Formula & Space group & Case & expt. & Method & Remark & Result \\
\hline
BaCaRu2O6 & P4/mmm & on the lattice of BaSrRu2O6 & - & PBE & doubtful & density of states within about 0.2 eV of the Fermi level 0.454 states/eV per atom; largest spin moment on one atom 1.312 μB \\
magnesium niobate & P2₁2₁2, no. 18 & - & MgNb2O6 (columbite, Pbcn): density = 5.04 g/cm³ & PBEsol & - & density 5.019 g/cm³; mean distance to the nearest neighbour 1.916 Å; lattice constant a 5.058 Å; lattice constant b 14.08 Å; lattice constant c 5.687 Å \\
Ru5NiGe3Si3 & Imm2 & +0.8% uniaxial strain along [010] & - & r2SCAN & - & lattice constant a 4.170 Å; lattice constant b 12.67 Å; lattice constant c 5.873 Å; density 9.273 g/cm³; mean distance to the nearest neighbour 2.538 Å; shortest distance from Si to its first shell of neighbours 2.540 Å \\
B1 lithium chloride & - & - & band gap = 9.4 eV & HSE06 & - & computed smallest direct gap 7.639 eV \\
Ni₂CuSn & R3m, no. 160 & +2% biaxial strain in the (0001) plane, other dimensions held & - & PBEsol & - & mean distance to the nearest neighbour 2.563 Å; shortest distance from Ni to its first shell of neighbours 2.546 Å; longest distance from Ni to its first shell of neighbours 2.981 Å \\
PdInSi & I4mm, no. 107 & - & - & PET-OMat-S (machine-learned potential) & - & energy of formation -0.14 eV/atom \\
tetragonal zirconia & - & +3.38% shear strain between [110] and [001] & - & PBE & - & mean electron mass 0.82 m_e \\
cupric oxide & P4₂/mmc, no. 131 & +0.75% biaxial strain in the (001) plane & unstrained CuO (monoclinic tenorite, C2/c): highest zone-centre phonon = 633.5 cm⁻¹ (powder, in situ Raman) & PET-OMAD-S (machine-learned potential) & without LO-TO splitting & top optical phonon 531 cm-1 \\